compound, symmetry, case, functional, remark, result, observed
BeZn2S2Te, Imm2, "(010) surface, 5.9 Å film", HSE06@PBE, -, calculated minimum vertical band gap 2.455 eV, -
E-phase NiTiSi(001), -, t_film = 10.5 Å, DFT (PBEsol), doubtful: it includes the strain energy of another functional's geometry, surface energy γ 3.07 J m-2, -
ZrCaNP, R3m, -, DFT (PBE), -, volume per atom 17.0 Å3/atom, -
Si3H, -, sheet, r2SCAN meta-GGA, -, electron affinity 3.63 eV, -
SnMn3(0001), P6_3/mmc, t_film = 6.5 Å, DFT (PBE), -, average nearest-neighbour interatomic distance 2.700 Å; slab thickness between the outermost nuclei 5.061 Å; minimum distance between any two atoms 2.681 Å, -
Zr2HfCN2, P3m1, "neutral zirconium monovacancy (next to 3 C and 3 N), 24-atom supercell, referenced to the pure elements", r2SCAN meta-GGA, -, energy of formation 4.74 eV, -
MgCu2-type Al2Sr, Fd-3m, "neutral aluminum monovacancy, calculated in a cell of 48 atoms", DFT (PBEsol), "doubtful: the average over energy may be far from the value at the Fermi level itself, and can even change the other way", density of states N(E) averaged over approximately EF ± 0.4 eV 0.544 states/eV per atom, -
graphite (carbon), P6_3/mmc, "sheet, 5 monolayers", DFT-LDA, -, vacuum work function 4.53 eV, "C (graphene monolayer, P63/mmc): work function 4.4 eV (monolayer, UPS)"